DFT results

SnO2 [P6222], at 6 GPa; optB88-vdW (remark: doubtful: it relaxed to a cell whose proportions differ from the given one's by over 8%); volume per atom 18.6 Å³ per atom; vs measured: SnO2 (P42/mnm) at ambient pressure: volume 11.91 Å³/atom (diffraction)
ordered Hf0.25Zr0.5Ti0.25O2 [P2, #3], [010], [001] shear strain component = +1.5%; PBEsol+U (remark: doubtful); directionally averaged hole effective mass (harmonic mean) 3.073 m₀
Se4SnZr [P2/m, #10], biaxial ε∥ = -1.5%, (100) plane; LDA; volume per atom 23.9 Å³ per atom
CsCl-type AgLi [Pm-3m, #221], [110] axis strained uniaxially by -1%; r²SCAN+D4; calculated band gap 0.00 eV
InTe [P6_3/mmc, #194], [11-20] axis strained uniaxially by -0.8%; LDA; strain energy Es 0.333 meV/atom; longitudinal stress in uniaxial tension (+) or compression (−) -0.407 GPa
ordered W0.5Mo0.5STe [Cm, #8], (100) biaxial strain, ε∥ = +1.5%, ε⊥ = 0; r²SCAN+D3(BJ); conduction-band effective mass 0.55 m₀
Ge2SeTe, sheet, +2% biaxial strain in its plane; r²SCAN+rVV10; average distance from each atom to its closest neighbor 2.612 angstrom; thickness t measured between outermost atomic centres 8.737 angstrom; shortest bond length from Te to its first coordination sphere 2.749 angstrom; maximum first-shell bond length around tellurium 3.519 angstrom
sulvanite Cu3S4Ta; rSCAN; volume per atom 20.8 Å³ per atom
NbO5Ta [P2_1/m, #11], [010] axis strained uniaxially by -3.6%; PBEsol; volume per atom 13.6 Å³ per atom
Ba2Fe4P3As [Amm2]; PBE; lattice parameter a 5.452 angstrom; lattice parameter b 5.451 angstrom; unit-cell parameter c 12.37 angstrom
Ge2Sb2SeTe4 [Cm]; r2SCAN; frequency of the lowest Γ-point optical mode (negative values denote imaginary frequencies) -42.42 1/cm
AgCuPt [Imm2, #44], pressure: 3 GPa; PBEsol; DOS near EF (about ±0.2 eV) 0.388 states/eV per atom; average band velocity magnitude at EF 7.009 10⁵ m/s
PbSe2Zn [R-3m, #166]; PET-MAD-S 1.6 (machine-learned potential); Hill shear modulus 20.93 GPa; Hill Young's modulus EH 56.47 GPa; elastic stiffness coefficient c11 86.29 GPa; elastic stiffness coefficient c12 53.96 GPa; elastic stiffness coefficient c13 43.51 GPa; elastic stiffness coefficient c33 107.3 GPa
ordered TiS0.5Se0.75Te0.75 [P3m1, #156]; PBE+D3(BJ); frequency of the lowest Γ-point optical mode (negative values denote imaginary frequencies) 12.31 1/cm
ordered In0.5Ga0.5N [P3m1, #156], [0001], [1-100] shear strain component = +1.2%; PBEsol; average distance from each atom to its closest neighbor 1.992 angstrom; shortest bond length from N to its first coordination sphere 1.923 angstrom; maximum first-shell bond length around nitrogen 2.171 angstrom
AgPt6Zn [P4/mmm, #123], [100] axis strained uniaxially by +0.5%; PBEsol; volume per atom 14.9 Å³ per atom
ordered SnS0.5Se0.5 [Pmc2_1, #26]; PBE (remark: doubtful: it includes the strain energy of another functional's geometry); ΔE relative to the Pmn21 configuration 0.933 meV/atom
HfWTi3C5 [R3m], -0.5% biaxial strain in the (0001) plane; r2SCAN; DOS near EF (about ±0.2 eV) 0.198 states/eV per atom
ordered GaSe0.25S0.75 [P3m1, #156], (0001) biaxial strain, ε∥ = +3.6%, ε⊥ = 0; PET-OMAD-S+D3(BJ) (machine-learned potential); strain energy Es 22.46 meV/atom; half-trace of the in-plane stress tensor (compression negative) 4.373 GPa
O6PbSrTi2 [P4/mmm, #123]; PBE+U; calculated min. direct gap 2.384 eV
AsF6Li [R-3, #148], [11-20] axis strained uniaxially by -3%; PBEsol (remark: doubtful); volume per atom 11.9 Å³ per atom
CoPdSn4 [P4/mmm, #123]; MACE-MPA-0 (machine-learned potential); E_form -0.23 eV atom⁻¹
Te [C2/m, #12]; PBE+D3(BJ); volume per atom 31.4 Å³ per atom; vs measured: Te (P3121): volume 33.94 Å³/atom (diffraction)
InNi2Sn [P4mm, #99], pressure: 4 GPa; PET-OMAD-S (machine-learned potential); volume per atom 15.5 Å³ per atom
Co6FeMn [Fm-3m, #225]; r2SCAN; DOS near EF (about ±0.2 eV) 0.664 states/eV per atom; spin polarization near the Fermi level -58.99 %; elastic stiffness coefficient c11 166.7 GPa; elastic stiffness coefficient c12 175.1 GPa; elastic stiffness coefficient c44 105.6 GPa; largest local spin magnetic moment μ_spin 3.326 μ_B
AsFH4 [P6_3mc, #186]; PBEsol (remark: doubtful); directionally averaged hole effective mass (harmonic mean) 3.887 m₀
cubic SrHfO3 [Pm-3m]; PBE; calculated band gap 3.74 eV; vs measured: band gap 6.1 eV (cubic perovskite)
cubic perovskite O3SrZr; PBE (remark: doubtful); directionally averaged hole effective mass (harmonic mean) 1.296 m₀
bcc Si [Im-3m]; PET-MAD-S 1.6 (machine-learned potential); volume per atom 14.1 Å³ per atom; vs measured: Si (Fd-3m): volume 20.02 Å³/atom (300 K, diffraction)
tsumoite (BiTe), biaxial ε∥ = -1%, (0001) plane; PET-MAD-S 1.6+D3(BJ) (machine-learned potential); strain energy Es 1.089 meV/atom; half-trace of the in-plane stress tensor (compression negative) -0.500 GPa
ordered In0.625Ga0.375S [P3m1, #156]; MACE-MPA-0+D3(BJ) (machine-learned potential); bulk elastic modulus 26 GPa
O3Sn2Zn [Immm, #71]; MACE-MPA-0 (machine-learned potential); frequency of the lowest Γ-point optical mode (negative values denote imaginary frequencies) -97.23 1/cm